cubic lanthanum sesquioxide
functional: r²SCAN
hole mass (harmonic mean over directions): 1.800 m_e

ZrGe3Si2N8 (C2), (001) biaxial strain, ε = +3%
functional: GGA-PBEsol
remark: doubtful
hole mass (harmonic mean over directions): 1.836 m_e
energy relative to the unstrained cell: 20.90 meV/atom

ZrGe2O6 (C222)
functional: GGA-PBEsol
remark: doubtful
hole mass (harmonic mean over directions): 2.750 m_e

cubic lead(II) zirconate (Pm-3m)
functional: WC
remark: doubtful
hole mass (harmonic mean over directions): 1.714 m_e

ordered Hg0.375Zn0.625S (Pm)
functional: LDA
hole mass (harmonic mean over directions): 0.268 m_e

Sc2InAlN4 (P3m1)
functional: WC
hole mass (harmonic mean over directions): 0.598 m_e

Ag6SiMoO8 (R3), under biaxial strain of +2.25% in the (10-10) plane, other dimensions fixed
functional: GGA-PBE
hole mass (harmonic mean over directions): 3.863 m_e
energy relative to the unstrained cell: 4.811 meV/atom
mean in-plane stress, positive in tension: 2.367 GPa

HfZrSnSe6 (P3m1)
functional: optB88-vdW
remark: doubtful: the gap is so narrow that the bands may be inverted
hole mass (harmonic mean over directions): 0.447 m_e

Sn2SiGeO8 (Immm), (001) biaxial strain, ε = -2.25%
functional: GLLB-SC
hole mass (harmonic mean over directions): 1.319 m_e

ceria (ceric oxide)
functional: GGA-PBEsol
hole mass (harmonic mean over directions): 1.348 m_e
shear modulus (Hill average): 80.76 GPa
Young's modulus (Hill average): 212.6 GPa
elastic constant C11: 358.1 GPa
elastic constant C12: 110.5 GPa
measured: shear modulus = 82.7 GPa (cubic fluorite, ceramic, ultrasonic shear sound speed and XRD density), Young's modulus = 200 GPa (ceramic, 297 K), C11 = 403 GPa (fluorite, single crystal, 298 K), C12 = 105 GPa (fluorite, single crystal, 298 K)

CaNb2O6 (Pbcn), +1.5% biaxial strain in the (001) plane
functional: LDA
remark: doubtful
hole mass (harmonic mean over directions): 2.232 m_e

HfTiGe2O8 (Immm)
functional: RPBE
hole mass (harmonic mean over directions): 1.886 m_e